## Ca2PtCuAl4 in Amm2, on the lattice of Ba2PtCuAl4
hybrid DFT (HSE06) results
density of states within about 0.2 eV of the Fermi energy: 0.408 states/eV per atom

## GeSi7 in P-4m2
DFT-PBEsol results
remark: doubtful
CBM effective mass: 0.36 m_e

## Pt<sub>2</sub>ZnGe<sub>2</sub> in P-3m1, under an applied pressure of 4 GPa
r2SCAN+D3(BJ) results
density of states within about 0.2 eV of the Fermi energy: 0.374 states/eV per atom

## montroydite (HgO) in Pnma, -1.6% biaxial strain in the (010) plane
rev-vdW-DF2 results
volume per atom: 16.4 Å³ per atom
experiment: unstrained HgO (Pnma): volume 16.07 Å³/atom (diffraction)

## ZrWCSi in R3m
LAK results
density of states within about 0.2 eV of the Fermi energy: 0.224 states/eV per atom
mean carrier speed at the Fermi energy: 3.314 10⁵ m/s

## CoAgInBi in Pmn2<sub>1</sub>
DFT (r2SCAN) results
maximum distance from In to its first-shell neighbors: 2.816 angstrom

## β-Mo<sub>2</sub>N
vdW-DF3-opt2 results
density of states within about 0.2 eV of the Fermi energy: 0.699 states/eV per atom

## Sc<sub>5</sub>GeSeS<sub>4</sub> in C2/m, (010) in-plane biaxial strain of +3.6%, no out-of-plane cell relaxation
hybrid DFT (HSE06) results
calculated energy gap: 0.00 eV

## lithium aluminum selenide (LiAlSe₂) in I4/mcm
PET-MAD-S 1.6 (machine-learned potential) results
lowest zone-centre optic mode frequency (negative when imaginary): -146.9 1/cm

## CdHg<sub>2</sub>Se<sub>3</sub> in F222
hybrid DFT (HSE06) results
remark: doubtful
density of states within about 0.2 eV of the Fermi energy: 0.295 states/eV per atom

## CrCdO<sub>6</sub>I in P-31c, ferromagnetic configuration
DFT-PBEsol results
net spin moment: 0.33 μB per atom

## Sr<sub>2</sub>Cr<sub>3</sub>As<sub>2</sub>O<sub>2</sub> in I4/mmm, ferromagnetic configuration
DFT-PBEsol results
volume per atom: 16.1 Å³ per atom

## Ba6MgAu in I4/mmm
DFT (r2SCAN) results
density of states within about 0.2 eV of the Fermi energy: 1.132 states/eV per atom
G<sub>Hill</sub>: 7.47 GPa
Young's modulus (Voigt–Reuss–Hill average): 18.65 GPa
elastic tensor component C<sub>11</sub>: 21.40 GPa
elastic tensor component C<sub>12</sub>: 10.47 GPa
elastic tensor component C<sub>13</sub>: 6.87 GPa

## Co<sub>7</sub>Ir in P-6m2
MACE-MPA-0 (machine-learned potential) results
elastic tensor component C<sub>44</sub>: 84.67 GPa
Poisson's ratio ν<sub>H</sub> in the Hill approximation: 0.291
polycrystalline longitudinal sound velocity: 5.663 km/s
transverse elastic wave velocity in the polycrystal: 3.075 km/s
Debye characteristic temperature from elastic data: 453.4 K

## V<sub>5</sub>Te<sub>8</sub> in C2/m
N12 results
remark: doubtful: it includes the strain energy of another functional's geometry
enthalpy of formation: -0.32 eV per atom

## Hf<sub>4</sub>AuCuC<sub>2</sub> in P-6m2
RPA@r2SCAN results
enthalpy of formation: -0.58 eV per atom